Calculated properties

Formula & Space group & Case & Method & Remark & Magnetic moment [μB/atom] & experimental value \\
\hline
Pt$_{6}$FeMn & P4/mmm, No. 123 & - & LDA & - & 1.04 & - \\
CoIr & R$\bar{3}$m, No. 166 & -2.4% equibiaxial strain in (0001), other strain components zero & WC & - & 0.00 & - \\
Zr2FePd3 & R-3m & - & WC & - & 0.26 & - \\
NiAg & P4/mmm, No. 123 & - & LDA & - & 0.12 & - \\
AlCrLa$_{2}$O$_{6}$ & R$\bar{3}$, No. 148 & - & GGA-PBEsol & - & 0.30 & - \\
Bi$_{4}$Pt$_{4}$GdLa$_{3}$ & P$\bar{4}$3m, No. 215 & uniaxial strain ε = +1.5% along [001] & GGA-PBE & - & 0.58 & - \\
Pd$_{4}$PtFe$_{3}$ & P4/mmm, No. 123 & same cell size and shape as Fe$_{3}$PtNi$_{4}$ & GGA-PBEsol & - & 1.23 & - \\
NiRb$_{2}$CsF$_{5}$ & P4/mbm, No. 127 & - & r²SCAN & - & 0.22 & - \\
cubic perovskite potassium trifluoronickelate & Pm$\bar{3}$m, No. 221 & - & PBEsol+U & - & 0.00 & - \\
SnCuGd & P6$_{3}$mc, No. 186 & +2% [1$\bar{1}$00] uniaxial strain, lateral dimensions fixed & GGA-PBEsol & - & 2.37 & - \\
VNb$_{2}$WO$_{8}$ & Pm, No. 6 & +3% [100] uniaxial strain, lateral dimensions fixed & GGA-PBEsol & doubtful & 0.15 & - \\
Nd2AgGa & P4/mmm & at 6 GPa & PW91 & - & 1.80 & - \\
ZnCoO$_{3}$ & R$\bar{3}$, No. 148 & - & GGA-PBEsol & - & 0.20 & - \\
NdNaS$_{2}$ & R$\bar{3}$m, No. 166 & (0001) in-plane biaxial strain of -1% & GGA-PBE & - & 0.75 & - \\
Ni$_{2}$Co$_{4}$MgSi$_{6}$ & Cmmm, No. 65 & - & GGA-PBE & - & 0.05 & - \\
VGaCs$_{4}$As$_{4}$ & I222, No. 23 & (010) in-plane biaxial strain of -3.6% & LDA & - & 0.00 & - \\
Cs2Sb2Co2O7 & C2/m & - & r²SCAN & - & 0.00 & - \\
Mn$_{3}$CoCu$_{2}$O$_{8}$ & P2/c, No. 13 & - & r²SCAN & - & 0.71 & - \\
Ni$_{6}$CoMn & P4/mmm, No. 123 & (001) in-plane biaxial strain of +1.6% & GGA-PBE & - & 1.11 & - \\
GaFeMn & P6$_{3}$/mmc, No. 194 & - & GGA-PBE & - & 1.64 & - \\
CoCd & P-6m2 & - & SCAN & - & 0.92 & - \\
Heusler TiCo2Sn & Fm-3m & at 4.5 GPa & LAK & - & 0.50 & TiCo2Sn (Fm-3m) at ambient pressure: saturation moment per atom = 0.482 μB (at 4.2 or 5 K) \\
PtCoAsI & P3m1, No. 156 & - & GGA-PBE & - & 0.08 & - \\
Co$_{3}$N (tricobalt nitride) & P6$_{3}$22, No. 182 & - & r2SCAN+rVV10 & - & 0.95 & - \\
Mn$_{4}$MgGe & Pmc2$_{1}$, No. 26 & - & GGA-PBE & - & 0.11 & - \\
MnS (manganous sulfide) & R$\bar{3}$m, No. 166 & - & PBE0 & - & 0.00 & - \\
InCoCuAg & F$\bar{4}$3m, No. 216 & pressure: 10 GPa & SCAN & - & 0.41 & - \\
HfNi$_{5}$La$_{3}$O$_{14}$ & P321, No. 150 & - & r²SCAN & - & 0.13 & - \\
double perovskite barium iron molybdenum oxide & - & pressure: 3 GPa & GGA-PBE & - & 0.40 & Ba2FeMoO6 (Fm-3m) at ambient pressure: saturation moment per atom = 0.37 μB (polycrystal, 8 K, SQUID magnetometry) \\
CoFe$_{2}$ & Fmmm, No. 69 & (010) in-plane biaxial strain of -1.5% & GGA-PBEsol & - & 2.20 & - \\
Pt$_{5}$Pd$_{4}$Fe$_{2}$Mn & Pmm2, No. 25 & - & GGA-PBEsol & - & 1.09 & - \\
V$_{3}$Co$_{2}$Sr$_{5}$O$_{14}$ & P$\bar{3}$m1, No. 164 & - & r²SCAN & - & 0.21 & - \\